Calculated properties

## ordered Sc0.5In0.5N in C2/m, No. 12
PET-MAD-S 1.6 (machine-learned potential) results
frequency of the lowest Γ-point optical mode (negative values denote imaginary frequencies): 130.4 cm-1

## cubic Laves phase SrPd2 in Fd-3m
PET-OMat-S (machine-learned potential) results
frequency of the lowest Γ-point optical mode (negative values denote imaginary frequencies): 80.15 cm-1

## CuAu-ordered Ga0.5Al0.5N
DFT-LDA results
frequency of the lowest Γ-point optical mode (negative values denote imaginary frequencies): 257.5 cm-1
direction-averaged optical dielectric constant: 5.055
measured: Ga0.5Al0.5N (alloy, P63mc): electronic permittivity = 4.4 (film, in the basal plane, infrared ellipsometry)

## 2H-CuInO2 in P63/mmc, -1.2% biaxial strain in the (0001) plane
r²SCAN+rVV10 results
frequency of the lowest Γ-point optical mode (negative values denote imaginary frequencies): 36.55 cm-1

## ZrPtSiP in P4/nmm, No. 129
MACE-MPA-0 (machine-learned potential) results
frequency of the lowest Γ-point optical mode (negative values denote imaginary frequencies): -71.37 cm-1

## 4H-Cu, +1.5% axial strain in the [11-20] direction
PET-OMat-S (machine-learned potential) results
frequency of the lowest Γ-point optical mode (negative values denote imaginary frequencies): 72.51 cm-1

## ordered Hg0.5Mg0.5Se in P3m1, No. 156
PET-MAD-S 1.6 (machine-learned potential) results
frequency of the lowest Γ-point optical mode (negative values denote imaginary frequencies): 40.66 cm-1

## γ-TiCu in P4/nmm
EAM (force field) results
frequency of the lowest Γ-point optical mode (negative values denote imaginary frequencies): 166.9 cm-1

## Ba2ZrGeO6 in Amm2, No. 38
r²SCAN+rVV10 results
frequency of the lowest Γ-point optical mode (negative values denote imaginary frequencies): 98.95 cm-1

## Pb4TeSe3 in Pm-3m
DFT (PBEsol) results
frequency of the lowest Γ-point optical mode (negative values denote imaginary frequencies): 10.20 cm-1

## ordered PbCl0.4Br1.6 in P4/n, No. 85, with the lattice vectors of Ba5Cl2Br8
DFT (PBEsol) results
frequency of the lowest Γ-point optical mode (negative values denote imaginary frequencies): -32.12 cm-1

## AlBN2 in R3m, +1% biaxial strain in the (0001) plane
SevenNet-l3i5 (machine-learned potential) results
frequency of the lowest Γ-point optical mode (negative values denote imaginary frequencies): 279.9 cm-1